Computed values

1. orthorhombic Sr₃Pd₃In (space group Cmcm): DFT-r2SCAN volume 26 Å³ per atom
2. cubic Cr₄RhIr (space group F4̄3m): DFT-r2SCAN volume 12 Å³ per atom
3. tetragonal BaAgGaGe₂ (space group I4̄m2): DFT-r2SCAN volume 23 Å³ per atom
4. Na2InAlF6 (space group R3): DFT-r2SCAN volume 14 Å³ per atom
5. orthorhombic Y₂Co₂Sn (space group Cmmm): DFT-r2SCAN volume 21 Å³ per atom
6. rhombohedral GaSbO₃ (space group R3̄): r2SCAN+rVV10 volume 15 Å³ per atom
7. tetragonal ScIrZn₂ (space group I4/mmm): DFT-r2SCAN volume 15 Å³ per atom
8. monoclinic CsInPu₂Cl₈ (space group P2/m): r2SCAN+U volume 36 Å³ per atom
9. rhombohedral Ba₂UTaS₆ (space group R3̄m): r2SCAN+rVV10 volume 26 Å³ per atom
10. ScCoNiP2 (space group I-4m2): DFT-r2SCAN volume 13 Å³ per atom
11. rhombohedral Sr₃Pd₂Pt₇ (space group R3̄m): DFT-r2SCAN volume 19 Å³ per atom
12. monoclinic CuReF₆ (space group Cc): DFT-r2SCAN volume 13 Å³ per atom
13. TiFeSi2 (space group Immm): DFT-r2SCAN volume 13 Å³ per atom [observed: TiFeSi2 (Pbam): volume 13.05 Å³/atom (diffraction)]
14. CaNiSb (space group Pnma): DFT-r2SCAN volume 21 Å³ per atom
15. monoclinic BaNiIn (space group C2/m): DFT-r2SCAN volume 28 Å³ per atom
16. monoclinic Mg₂V(PO₄)(P₂O₇) (space group P2₁/c): r2SCAN+U volume 12 Å³ per atom
17. monoclinic CaFeP₄O₁₂ (space group C2/c): r2SCAN+U volume 13 Å³ per atom
18. rhombohedral CsTl₂TmCl₆ (space group R3): r2SCAN+rVV10 volume 34 Å³ per atom
19. monoclinic Na₂Cu(CO₃)(PO₄) (space group P2₁/m): DFT-r2SCAN volume 12 Å³ per atom
20. orthorhombic Hf₃Cu₈ (space group Pnma): DFT-r2SCAN volume 14 Å³ per atom [observed: volume 14.31 Å³/atom (diffraction)]
21. monoclinic Li₅TaO₅ (space group C2/c): DFT-r2SCAN volume 10 Å³ per atom
22. triclinic C₃H₇NO (space group P1̄): r2SCAN+rVV10 volume 8 Å³ per atom
23. monoclinic PuO₂(O₂)·4H₂O (space group C2/c): r2SCAN+rVV10 volume 9 Å³ per atom
24. tetragonal UNiPN (space group P4/nmm): DFT-r2SCAN volume 14 Å³ per atom
25. orthorhombic Rh₅PtZn₆ (space group Cmmm): DFT-r2SCAN volume 13 Å³ per atom
26. Sr2Cr2F10·H2O (space group Cmce): r2SCAN+U volume 12 Å³ per atom [observed: volume 12.13 Å³/atom (295 K, diffraction)]
27. monoclinic NH₄HS₂O₇ (space group P2₁/c): r2SCAN+rVV10 volume 10 Å³ per atom
28. tetragonal NaLi₂USe₄ (space group I4/mmm): DFT-r2SCAN volume 23 Å³ per atom
29. rhombohedral LaRh₂Ga (space group R3̄m): DFT-r2SCAN volume 20 Å³ per atom
30. monoclinic Bi₄V₂O₁₁ (space group Cm): DFT-r2SCAN volume 14 Å³ per atom
31. TlBSe4 (space group C2/c): r2SCAN+rVV10 volume 26 Å³ per atom
32. tetragonal CaY₂Mg (space group P4/mmm): DFT-r2SCAN volume 33 Å³ per atom